When orthorhombic MoTa7 in #65 (-1.6% biaxial strain parallel to (010)) is calculated with DFT-PBEsol, the volume per atom is 17.1 Å^3/atom. When CdHgZn2S4 in Cm (-0.75% uniaxial strain along [010]) is calculated with DFT-PBEsol, the volume per atom is 21.9 Å^3/atom. We ran DFT (LDA) on RbCdBiI6 in P312 (remark: doubtful: it relaxed to a cell whose proportions differ from the given one's by over 8%) and found that its volume per atom is 42.0 Å^3/atom. When monoclinic Pb4SrBaTe6 in #12 is calculated with DFT-PBEsol, the volume per atom is 35.4 Å^3/atom. When tetragonal PtCo2Mn in #123 is calculated with DFT-PBEsol, the volume per atom is 11.6 Å^3/atom. When tetragonal ZrLa2MgO in #123 is calculated with MACE-MPA-0 (machine-learned potential), the volume per atom is 24.0 Å^3/atom. We ran r2SCAN+SOC on Cu2ZnSnS4 in I-4 and found that its volume per atom is 19.8 Å^3/atom. Experimentally, Cu2ZnSnS4 (I-4) has a volume of 20.02 Å³/atom (293 K, diffraction). We ran DFT-r2SCAN on rhombohedral ZrSrO3 in #167 and found that its volume per atom is 13.9 Å^3/atom. As measured, ZrSrO3 (Pnma) has a volume of 13.79 Å³/atom (diffraction).